DFT results

- TaNiSi [F-43m], (001) in-plane biaxial strain of +1%: r2SCAN (remark: without LO-TO splitting) highest zone-center phonon 312 cm⁻¹
- HfMoS3Te [P3m1]: rVV10 lowest optical phonon at the zone centre (negative if imaginary) 22.10 cm⁻¹
- Sr2NCl [P6_3/mmc]: evGW@r²SCAN calculated band gap 3.47 eV
- Hf2BTe [R-3m]: PBEsol volume 18.4 Å³ per atom
- Cu3Zn [I4/mmm]: r2SCAN volume 11.9 Å³ per atom
- orthorhombic MgSiN2, (100) in-plane biaxial strain of +1.5%: PBEsol (remark: without LO-TO splitting) highest zone-center phonon 923 cm⁻¹; vs observed: unstrained MgSiN2 (wurtzite-derived orthorhombic, Pna21): highest zone-centre phonon 1026 cm⁻¹ (powder, Raman)
- Hg2GeSiAs4 [I-4]: r2SCAN formation energy -0.03 eV per atom
- LaHf2Cd3In6 [C2/m], constrained to the LaHf2Zn3In6 lattice: PBEsol (remark: without LO-TO splitting) highest zone-center phonon 210 cm⁻¹